RaAg2Tl [C2/m] by r²SCAN -> total magnetic moment per atom 0.00 μ_B/atom
AgCrSe₂ (silver chromium diselenide) [R3m, rhombohedral] by r²SCAN -> total magnetic moment per atom 0.00 μ_B/atom [observed: saturation moment per atom 0.7 μB (hexagonal delafossite-type, polar R3m, single crystal, in a saturating field, pulsed-field magnetization)]
TiTe3 [P21/m] by r²SCAN+rVV10 -> total magnetic moment per atom 0.00 μ_B/atom
Cu₂MoSe₄ [I4̄2m, tetragonal] by r²SCAN -> total magnetic moment per atom 0.00 μ_B/atom
6H-lead iodide by vdW-DF3-opt2 -> total magnetic moment per atom 0.00 μ_B/atom
zinc-blende CdSe [F-43m] by r²SCAN+rVV10 -> total magnetic moment per atom 0.00 μ_B/atom
LiCaAs [Pnma] by HSE06+D3 -> total magnetic moment per atom 0.00 μ_B/atom
LaAgTi₂O₆ [Fm3̄m, cubic] by r²SCAN -> total magnetic moment per atom 0.00 μ_B/atom
Li₃PS₄ (lithium thiophosphate) [Pnma, orthorhombic] by r²SCAN -> total magnetic moment per atom 0.00 μ_B/atom
Tl₄CdTe₃ [I4/mcm, tetragonal] by r²SCAN+rVV10 -> total magnetic moment per atom 0.00 μ_B/atom
Ti₂CO₂ [R3̄m, rhombohedral] by vdW-DF3-opt2 -> total magnetic moment per atom 0.00 μ_B/atom
ZnSiP₂ (zinc silicon phosphide) [Pna2₁, orthorhombic] by r²SCAN -> total magnetic moment per atom 0.00 μ_B/atom
LiMn2CuAs2 [P42/nmc] by r²SCAN -> total magnetic moment per atom 0.00 μ_B/atom
ThNTe [P4/nmm] by GGA-PBEsol -> total magnetic moment per atom 0.00 μ_B/atom
Ag₂PdCl₄ (silver tetrachloropalladate) [P4/mmm, tetragonal] by r²SCAN -> total magnetic moment per atom 0.00 μ_B/atom
cubic antiperovskite Na₃HTe by r²SCAN+rVV10 -> total magnetic moment per atom 0.00 μ_B/atom
Th₂Au₃N₂ [I4/mmm, tetragonal] by r²SCAN -> total magnetic moment per atom 0.00 μ_B/atom
ScMgIn4 [P4/mmm] by GGA-PBE -> total magnetic moment per atom 0.00 μ_B/atom
SrCd2As2 [P-3m1] by r²SCAN -> total magnetic moment per atom 0.00 μ_B/atom
NaSiO [P3̄m1, trigonal] by rev-vdW-DF2 -> total magnetic moment per atom 0.00 μ_B/atom
AcAlGeO₅ [Pbam, orthorhombic] by r²SCAN -> total magnetic moment per atom 0.00 μ_B/atom
β-zirconium monosilicide by r²SCAN -> total magnetic moment per atom 0.00 μ_B/atom
ZrIn₂ [Cmmm, orthorhombic] by r²SCAN -> total magnetic moment per atom 0.00 μ_B/atom
WRu3B8 [Pmm2] by r²SCAN -> total magnetic moment per atom 0.00 μ_B/atom
RbAu₃Ga₂ [Pnma, orthorhombic] by r²SCAN -> total magnetic moment per atom 0.00 μ_B/atom
Tl2ZnI4 [I-42m] by r²SCAN+rVV10 -> total magnetic moment per atom 0.00 μ_B/atom
Ga₂Al₇ [Cmmm, orthorhombic] by r²SCAN -> total magnetic moment per atom 0.00 μ_B/atom
LuPtZn [Pnma, orthorhombic] by r²SCAN+rVV10 -> total magnetic moment per atom 0.00 μ_B/atom
Al₂CTe [I4̄2d, tetragonal] by HSE -> total magnetic moment per atom 0.00 μ_B/atom
KTlGe [P4₂/mmc, tetragonal] by r²SCAN+rVV10 -> total magnetic moment per atom 0.00 μ_B/atom
KTaN₂ [Pna2₁, orthorhombic] by r²SCAN -> total magnetic moment per atom 0.00 μ_B/atom
BaCaGe [Pnma, orthorhombic] by r²SCAN -> total magnetic moment per atom 0.00 μ_B/atom